Simulation summary

Formula & Symmetry & Case & Method & Remark & Result & observed \\
\hline
Mg$_{3}$HgTe$_{4}$ & P-43m, no. 215 & magnesium-site lithium & the study of a defect (r2SCAN+rVV10, against HSE06's band edges, with one trapped carrier's self-interaction removed) & - & E$_{form}$ (mid-gap Fermi level, growth conditions favoring the defect) 0.42 eV & - \\
Hg2ZnS3 & Cmc21 & Cd on Zn's site & the study of a defect in DD-RSH-CAM (with r2SCAN's lattice and size correction) & - & donor level below the CBM (DD-RSH-CAM) 1.54 eV; DD-RSH-CAM depth of the defect's deepest level from the nearer band edge 0.07 eV & - \\
Cd$_{2}$ZnTe$_{2}$Se & Cmc2$_{1}$, no. 36 & zinc-site boron & a hydrogen-like model (on r2SCAN's band mass) & a hydrogen-like estimate & depth of the defect donor level from the conduction band edge (HSE06 hybrid functional) 0.01 eV; deepest defect transition level measured from the nearer of the VBM and CBM (HSE06) 0.01 eV & - \\
CuIn$_{2}$AsTe$_{2}$ & I-4m2, no. 119 & - & the study of doping limits (r2SCAN, against HSE06's band edges) & - & n-type doping limit (E$_{CBM}$ − E$_{F}$) -0.27 eV; p-type Fermi-level pinning energy above the valence-band maximum -0.03 eV & - \\
NbIrB$_{3}$ & Cmcm, no. 63 & (131) face & the study of adsorption in HSE06 (starting from r2SCAN's structures) & - & E$_{ads}$(H) from HSE06 -0.524 eV & - \\
CoSn-type NiIn & - & - & r²SCAN & - & formation energy per atom -0.22 eV atom⁻¹ & formation enthalpy -47.3 kJ/mol (at 298 K) \\
ZnSiF$_{6}$ & R-3, no. 148 & - & HSE & - & computed E$_{gap}$ 8.60 eV & - \\
BaGa$_{2}$O$_{4}$ & Pmmn, no. 59 & without spin polarization & r²SCAN & - & atomic volume 13.6 Å³ per atom & - \\
Mg$_{15}$AuHf$_{8}$O$_{32}$ & P1, no. 1 & - & r²SCAN & - & shear elastic modulus 63 GPa; Young's modulus E 163 GPa & - \\
Cu$_{4}$Te$_{3}$Se & Pmn2$_{1}$, no. 31 & neutral missing copper atom & r²SCAN & - & change in net magnetic moment per vacancy 0.00 μB & - \\
3C-SiC & F-43m, no. 216 & - & r²SCAN & - & optical permittivity ε$_{opt}$ 6.52; lowest Γ-point optical vibrational wavenumber 799 cm⁻¹; highest Γ-point phonon frequency including LO–TO splitting 979 cm⁻¹ & electronic permittivity 6.52 \\
GaCrO3 & R-3 & - & r²SCAN & - & density 5.82 g/cm^3; ΔE vs. competing phases 19 meV atom⁻¹; atomization energy per atom 5.21 eV atom⁻¹ & - \\